{"compound": "VSn", "space_group": "P6/mmm, #191", "system": "(10-11) face, 7.6 Å film", "method": "DFT (LDA)", "remark": "doubtful: the average over energy may be far from the value at the Fermi level itself, and can even change the other way", "DOS within ~0.2 eV of E_F [states/eV per atom]": 0.988}
{"compound": "TaMo2SnS8", "space_group": "P-6m2", "system": "neutral Mo vacancy, 36-atom cell, from the pure elements", "method": "rev-vdW-DF2", "defect formation enthalpy ΔH_f [eV]": 5.6}
{"compound": "RbInMo2O8", "space_group": "P-3m1, #164", "system": "neutral V_Mo defect, 36-atom cell", "method": "DFT-PBEsol", "total spin moment per cell [Bohr magnetons]": 6, "largest atomic spin magnetic moment [Bohr magnetons]": 1.608}
{"compound": "FePdPt3", "space_group": "P-1", "method": "DFT-PBEsol", "ΔH_f [eV atom⁻¹]": -0.1}
{"compound": "TaNi2", "space_group": "Fmmm, #69", "method": "optPBE-vdW", "DOS within ~0.4 eV of E_F [states/eV per atom]": 0.508}
{"compound": "Hf5Fe4Pd", "space_group": "P4/mmm, #123", "system": "(110) face, 8.7 Å film", "method": "HSE12s", "remark": "doubtful: it includes the strain energy of another functional's geometry", "surface energy σ [J m-2]": 2.6}
{"compound": "ZrAu2Ga", "space_group": "Fm-3m, #225", "method": "DFT-PBEsol", "remark": "without LO-TO splitting", "maximum zone-center phonon frequency (no LO-TO splitting) [cm^-1]": 144}
{"compound": "RuPtAl4", "space_group": "R-3m, #166", "system": "neutral Ru_Al defect (4-fold site), 24-atom cell", "method": "hybrid DFT (HSE06)", "DOS within ~0.4 eV of E_F [states/eV per atom]": 0.393}
{"compound": "Cd4S3Se", "space_group": "P-4m2", "system": "neutral Cd vacancy (next to 2 S and 2 Se), 32-atom cell", "method": "DFT (LDA)", "remark": "doubtful: the moment doesn't fit the electron count, so bands are partly filled on this k-mesh", "computed widest gap in the density of states around E_F [eV]": 0.795, "computed HOMO-LUMO gap [eV]": 0.000}
{"compound": "CuGeAsSe", "space_group": "R3m, #160", "system": "(11-20) face, 7.9 Å film", "method": "DFT (r2SCAN)", "computed minimum direct band gap [eV]": 0.628}
{"compound": "NiPt", "space_group": "I41/amd, #141", "system": "(001) face, 3.8 Å film", "method": "DFT-PBEsol", "magnetic moment [μB/atom]": 0.6}
{"compound": "CoCuSn4", "space_group": "P4/mmm", "system": "Ni substituting for Cu, 1 in 4", "method": "PET-OMat-S (machine-learned potential)", "substitutional energy [eV]": -0.6}
{"compound": "ordered In0.6Ga0.4As0.3P0.3Sb0.4", "space_group": "C222, #21", "method": "PET-OMat-S (machine-learned potential)", "V/N [Å³/atom]": 29}
{"compound": "RbGdO2", "space_group": "R-3m, #166", "system": "(11-20) face, 7.0 Å film", "method": "hybrid DFT (HSE06)", "electron affinity (EA) [eV]": 1.0}
{"compound": "ScAl5N6", "space_group": "P3m1, #156", "system": "neutral V_Al defect (site 3 of 5), 48-atom cell, from the pure elements", "method": "r2SCAN+D3(BJ)", "defect formation enthalpy ΔH_f [eV]": 9.3}
{"compound": "BaSrZrTaO6", "space_group": "F-43m, #216", "method": "RPA@r2SCAN", "ΔH_f [eV atom⁻¹]": -3.3}
{"compound": "ZnCo2O4", "space_group": "I41/amd", "system": "Ir substituting for Co, 1 in 8", "method": "hybrid DFT (HSE06)", "computed widest gap in the density of states around E_F [eV]": 2.171, "computed HOMO-LUMO gap [eV]": 2.171, "experiment": "ZnCo2O4 (Fd-3m): band gap 1.3 eV (film, x-ray photoemission and absorption with optical spectroscopy)"}
{"compound": "SrPdZnSn2", "system": "(100)-oriented film, about 9 Å thick (on the ordered crystal's own axes), with Pt for the outermost Pd", "method": "hybrid DFT (HSE06)", "E_vac − E_F [eV]": 3.9}
{"compound": "Ru2Co5", "system": "(0001)-oriented film, about 14 Å thick ({111} on the underlying cubic axes)", "method": "DFT-PBEsol", "magnetic moment [μB/atom]": 1.1}
{"compound": "CaAgCu2Ni2", "space_group": "Imm2, #44", "method": "DFT (r2SCAN)", "polycrystalline transverse sound velocity [km s⁻¹]": 2.604, "Debye temperature from elastic constants [K]": 357.0}
{"compound": "TaNb6Co6", "space_group": "R-3m, #166", "method": "hybrid DFT (HSE06)", "computed VBM–CBM gap [eV]": 0.0}
{"compound": "Sn2S3", "space_group": "P21/m, #11", "system": "2D sheet, 2 layers", "method": "DFT (LDA)", "ionization potential [eV]": 5.7, "experiment": "Sn2S3 (Pnma): ionisation energy 4.66 eV (single crystal, XPS valence band edge and secondary electron cutoff)"}
{"compound": "TlCdCrCl6", "space_group": "P312", "method": "r2SCAN+rVV10", "magnetic moment [μB/atom]": 0.3}
{"compound": "Nb4BC7", "space_group": "P-6m2", "method": "hybrid DFT (HSE06)", "V/N [Å³/atom]": 9}
{"compound": "RhPt3", "space_group": "I4/mmm", "system": "Fe substituting for Rh, 1 in 8", "method": "mBEEF", "DOS within ~0.4 eV of E_F [states/eV per atom]": 1.360, "spin polarization P close to the Fermi level [%]": 2.17, "total spin moment per cell [Bohr magnetons]": 11.71, "largest atomic spin magnetic moment [Bohr magnetons]": 3.537}
{"compound": "TiSnS3Se", "space_group": "Pm, #6", "system": "2D sheet, 2 layers", "method": "HSE06+D3", "remark": "doubtful", "ionization potential [eV]": 6.5}
{"compound": "Ag2CdSiS4", "space_group": "Pmn21", "system": "Nb substituting for Cd, 1 in 4", "method": "DFT-PBEsol", "total spin moment per cell [Bohr magnetons]": 0.999, "largest atomic spin magnetic moment [Bohr magnetons]": 0.538}
{"compound": "Pd2AsTe", "space_group": "P-6m2, #187", "system": "(11-20) face, 7.9 Å film", "method": "optB86b-vdW", "E_vac − E_F [eV]": 4.9}
{"compound": "SrZn3Sb3", "space_group": "R-3, #148", "system": "Ga_Sb defect, 1 in 12", "method": "DFT-PBEsol", "DOS within ~0.4 eV of E_F [states/eV per atom]": 0.290}
{"compound": "CaLaSi2", "space_group": "Cmcm, #63", "system": "(001) face, 16.4 Å film", "method": "DFT-PBEsol", "E_vac − E_F [eV]": 3.8}
{"compound": "LaOH", "space_group": "R-3m", "system": "(11-20) surface, 6.0 Å film", "method": "DFT (r2SCAN)", "surface energy σ [J m-2]": 0.9}
{"compound": "BeAg2SnS4", "space_group": "I-4, #82", "method": "HISS", "effective mass of electrons [m_0]": 0.25}